Computed values

We ran RPBE//r2SCAN+rVV10 on the ligand transfer O* + Hacac → O-H* + acac*, which hands acac to a top Y atom (originally bonded to 5 O) on bare bixbyite Y2O3(111) (1.94 nm² cell) (remark: not checked against measurements) and found that its adsorption energy before reaction (negative if bound) is -0.09 eV, its reaction energy (from the separated reactants to the product) is -1.01 eV and its reaction energy (from the separated reactants to the product, in the surface's lowest form found) is -1.63 eV.
We ran harmonic transition-state theory on rev-vdW-DF2 on the reaction SiH3SiH* → SiH3* + SiH* on Si-terminated hexagonal MoSi2(10-11) (remark: this method missed its lab check on barriers; the surface itself rearranges; an earlier saddle may be higher) and found that its log10 of the forward rate constant in s⁻¹ (200 °C) is 7.3, its log10 of the forward rate constant in s⁻¹ (300 °C) is 8.4 and its log10 of the forward rate constant in s⁻¹ (400 °C) is 9.1.
We ran r2SCAN with HSE06 band edges on C on O's site in Dy2O3 (Ia-3) and found that its zero phonon line (hole capture at charge 0) is 2.87 eV, its relaxation energy (hole capture at charge 0) is 1.56 eV, its mean phonon energy (hole capture at charge 0) is 28 meV, its lower bound on the Huang Rhys factor (hole capture at charge 0) is 55.5, its classical barrier to nonradiative capture (hole capture at charge 0) is 0.28 eV and its emission width at 300 K (hole capture at charge 0) is 0.70 eV.
We ran r2SCAN+rVV10 on an unsupported (100) nanosheet comprising 8 cationic layers of t-ZrO2 (P42/nmc) (Miller indices referred to a 3.6 × 3.6 × 5.2 Å cell, NH substituted for O, 1 per 37 Å² surface cell on each side) (remark: not checked against measurements; it may have no barrier to the lower form; rough, as the bare film leaves this phase; only metastable) and found that its energy change from the bare film (per O replaced by NH, taking up NH3 and giving off H2O, negative if favorable) is 1.562 eV.
When single Ni atom on freestanding 1T-PtS2 monolayer with one S vacancy in the top S layer is calculated with rev-vdW-DF2 on r2SCAN+rVV10 geometries (remark: not checked against measurements; assumes that the spin changes freely), the barrier to pass through the sheet from where it lands (from above) is 2.38 eV and the barrier to pass through the sheet from where it lands (from below) is 1.28 eV.
When the reaction MoCl4* + H2 → MoHCl3* + HCl on amorphous SiO2 with 4.1 OH per nm², carrying the product of O-H* + MoCl5 → O-MoCl4* + HCl (cell footprint 1.45 nm², gas pressure set to 10 Pa) is calculated with transition-state theory on rev-vdW-DF2//r2SCAN+rVV10 (remark: not checked against measurements; from a constrained structure, not a true saddle; one patch of a glass that a learned potential made; the precursor's own reaction is doubtful; the slab has a lower form; with estimated vibrations), the log10 of the net rate per site in s⁻¹, ignoring competing reactions (150 °C) is -7.6, the log10 of the net rate per site in s⁻¹, ignoring competing reactions (250 °C) is -5.3, the log10 of the net rate per site in s⁻¹, ignoring competing reactions (350 °C) is -3.8 and the log10 of the net rate per site in s⁻¹, ignoring competing reactions (450 °C) is -2.7.
When vanadium aluminium carbide MAX phase (No. 194) is calculated with RPBE, the lattice constant a is 2.9233 Å and the lattice constant c is 13.2296 Å. Measurements on it find a = 2.91, c = 13.14 Å (powder, XRD).
We ran ωB97X-D3(BJ) on the TS of the TiF3 + HF abstraction channel in the gas-phase reaction of H atoms with TiF4 (reaction path with spin multiplicity 2) and found that its Ti-F distance (breaking bond) is 1.93 Å, its Ti-F Mayer bond order (breaking bond) is 0.57, its H-F distance (forming bond) is 1.36 Å and its H-F Mayer bond order (forming bond) is 0.30.
We ran DFT (r2SCAN) on Ir on Hf's site in monoclinic HfO2 (P21/c) (charge -3, atom: O with 2 Hf at 1.98 to 2.10 Å and 1 Ir at 2.01 Å, 2.0 Å from the defect) and found that its Bader charge of O (ground state) is -1.18 e and its change in the Bader charge of O (from the perfect crystal) is 0.11 e.
We ran HSE06 ΔSCF on the mean line of the regular Ge atoms inside the Ge in a stack of HfO2-covered Ge(001) (remark: one small model of the interface) and found that its difference of the Ge 2p binding energy from that of gaseous GeH4 (the solid's counted from the valence band maximum of Ge, and the gas's from the vacuum level) is -7.51 eV.
We ran r2SCAN+rVV10 on rescaled rev-vdW-DF2 geometries on fluorine diffusion from below toward the Mo(110) surface (the most weakly bound atom of an adsorbed layer of 5.3 F atoms/nm² (3 per cell), with the others left on the surface, from its most stable site 2.15 to 4.3 Å deep to that on the surface) (remark: not checked against measurements; the saddle leads to a state with another adatom moved) and found that its overall barrier (without zero-point energy) is 0.76 eV.
We ran rev-vdW-DF2 on the decomposition of surface-bound RuO4 to surface-bound RuO3 and O on Ru(0001) with 11.8 coadsorbed H atoms per nm² (slab cell with a surface area of 1.02 nm²) and found that its Ru-O distance in the transition state (breaking bond) is 2.24 Å, its magnitude of the transition state's imaginary frequency (rigid slab) is 76 cm-1, its net Bader charge on the adsorbate in the transition state is -1.78 e and its zero-point correction to the forward barrier is -0.01 eV.
When a shorted capacitor of wurtzite Al0.75Sc0.25N (0001) between Ni(111) electrodes (8 cation planes thick, ordered alloy with zigzag chains of the rarer cation, fcc Ni strained to fit the film, abrupt single-domain model) is calculated with RPBE on r2SCAN+rVV10 geometries (remark: the same calculation in HSE06 missed its lab check), the electron barrier (interface that the polarization points away from) is 1.85 eV, the electron barrier (interface that the polarization points toward) is 2.14 eV, the hole barrier (interface that the polarization points away from) is 1.90 eV and the hole barrier (interface that the polarization points toward) is 1.60 eV.
When a single ruthenium adatom on Cu(100) whose surface layer is a quarter Si is calculated with DFT-PBEsol (remark: not checked against measurements; the adatom is metastable, as it's lower once it enters or rearranges the surface; functionals disagree on its spin; the added element's arrangement is assumed), the hopping diffusion barrier in the easiest direction is 1.633 eV and the barrier for exchange with a surface atom is 0.124 eV.
We ran rev-vdW-DF2 on Mg in place of one Si atom 3.1 Å below the Si-terminated C54-TiSi2(111) surface (axes a < b < c) (remark: this method missed its lab check on pure metals; the clean surface is partly reconstructed) and found that its substitution energy (Mg taken from solid Mg, Si returned to solid Si) is 1.16 eV and its segregation energy (from the like site 4.4 Å deep, negative if this site is favored) is -0.19 eV.
We ran r2SCAN+rVV10//rev-vdW-DF2 on the reaction Ni(Me-amd)* → Ni(CH3NC(CH3)NCH2)* + H* on Ni(111) (Me-amd: N,N'-dimethylacetamidinate) (remark: this method puts whole depositions too far uphill) and found that its reaction energy (each species adsorbed separately) is -0.08 eV.
When the aqueous cleavage of the Ge-Si bond of GeH2-Si on an edge of a ten-atom cage cut from silicon and capped with H, as on a (100) face, with Si elsewhere (a cluster model of SiGe) by HF (1 M etchant, +3 explicit H2O, direct reaction, no adduct formed) is calculated with ωB97M-V/C-PCM//B3LYP-D4 (remark: this method missed its lab check; the change with temperature is unreliable; ωB97M-V's barriers for Ge and SiGe are far above those from measured etch rates), the log10 of the Eyring rate per bond in s⁻¹ (80 °C, 1 mol/L of etchant) is -16.6.
We ran r2SCAN+rVV10 on an isolated Al2O3(100) slab of 6 cation layers built from the θ phase (C2/m) (indexed with a = 11.8 Å, b = 2.9 Å, c = 5.6 Å, (2×1) slab, each surface with 2 adsorbed H2O per 33 Å²) (remark: this method missed its lab check) and found that its surface energy (mean of both faces, relative to the crystal and free H2O at 0 K) is 0.13 J/m2 and its energy change from the bare film (per H2O taken up, negative if favorable) is -0.885 eV.
When HfO2 (polar orthorhombic Pca2₁) doped with Ca on 6.25% of the cation sublattice and charge-balanced by vacancies on 3.12% of O sites (zero stress, single Hf30Ca2O62 SQS, homogeneous polarization switching via the tetragonal phase) is calculated with DFT-PBEsol (remark: the same calculation in r2SCAN+rVV10 missed its lab check; the tetragonal structure is distorted; real films switch at far lower fields), the intrinsic coercive field from the path's steepest slope (forward) is 14.7 MV/cm and the intrinsic coercive field from the path's steepest slope (backward) is 9.7 MV/cm.
We ran RPBE//rev-vdW-DF2 on the reaction Mo((CH3)3CNH)(NH3)* → Mo((CH3)3CNH2)(NH2)* on Mo/N-terminated β-Mo2N(001) (remark: the program warned about an electronic state; further bonds break past the saddle) and found that its activation barrier from the adsorbed reactant is 1.21 eV.
When an O vacancy (charge 0; 0.2 Å into the amorphous Al2O3 from the interface; nearest its centre are Si at 1.4 Å, Si at 1.4 Å and O at 1.8 Å) in a stack of Al2O3-covered Si(001) is calculated with PBEsol on HSE06 geometries (remark: atoms' shifts narrowly missed their lab check; one small model of the interface; includes a wider rearrangement of the stack), the initial-state Al 2p binding-energy shift caused by the defect (one atom 3.6 Å from the defect's centre) is 0.78 eV, the initial-state Al 2p binding-energy shift caused by the defect (one atom 3.7 Å from the defect's centre) is 0.42 eV, the initial-state Si 2p binding-energy shift caused by the defect (one atom 3.8 Å from the defect's centre) is -0.17 eV, the initial-state O 1s binding-energy shift caused by the defect (one atom 3.9 Å from the defect's centre) is 0.10 eV and the initial-state Al 2p binding-energy shift caused by the defect (one atom 3.9 Å from the defect's centre) is 0.17 eV.
When random substitution of copper by aluminum in copper dialuminide (No. 140) (c = 2.9/100 per lattice site, or 9% relative to Cu sites only) is calculated with LDA on PBEsol geometries, the density of states at the Fermi level is 0.32 states/(eV atom).
When the reaction Ir(CH2CHCH2)3(g) + AlI3(g) + 3/2 H2(g) → IrAl(s) + 3 CH3CHCH2(g) + 3/2 I2(g) is calculated with optB88-vdW//rev-vdW-DF2 (remark: this method missed its lab check, putting depositions too far uphill), the electronic reaction energy is -1.30 eV, the reaction free energy with each gas at 1 bar (200 °C) is -2.16 eV, the reaction free energy with each gas at 1 bar (300 °C) is -2.39 eV and the reaction free energy with each gas at 1 bar (400 °C) is -2.60 eV.
When the gas-phase dissociation As(OMe)2 → As(OMe) + OCH3 is calculated with CCSD(T)//ωB97X-D3(BJ) (remark: not checked against measurements), the bond dissociation energy at 0 K is 3.06 eV.